Computed values

Compound	Space group	Method	Volume per atom [Å^3/atom]	experimental value
CaNiRhGa$_2$	I$\bar{4}$m2, No. 119	r2SCAN	17	-
LuNpO$_4$	P4/mmm, No. 123	r2SCAN	12	-
Ba$_8$RhAu$_4$	R$\bar{3}$m, No. 166	r2SCAN	43	-
Zr$_5$Cu$_4$Zn	P4/mmm, No. 123	r2SCAN	18	-
Ti$_3$Co$_2$Ni	P4/mmm, No. 123	r2SCAN	13	-
C$_9$H$_{16}$O$_3$	P2$_1$, No. 4	r2SCAN+rVV10	8	-
Sc$_6$FeRh$_5$	Immm, No. 71	r2SCAN	16	-
La$_3$Mg$_2$Ag$_3$	P6$_3$/mcm, No. 193	r2SCAN	27	-
Cs$_2$Ca$_3$F$_8$	C2/m, No. 12	r2SCAN	22	-
BaPd$_2$GaSb	P4/nmm, No. 129	r2SCAN	23	-
Rb$_2$NpI$_2$Cl$_4$	I4/mmm, No. 139	r2SCAN+U	37	-
HfTiRh	P4/mmm, No. 123	r2SCAN	17	-
KTlIn$_2$Te$_4$	I422, No. 97	r2SCAN+rVV10	33	-
YNiSn$_2$	Immm, No. 71	r2SCAN	22	-
VAgAl	P4/nmm, No. 129	r2SCAN	15	-
C$_8$H$_6$BrCl$_3$O	P$\bar{1}$, No. 2	r2SCAN+rVV10	13	volume = 13.93 Å³/atom (293 K, diffraction)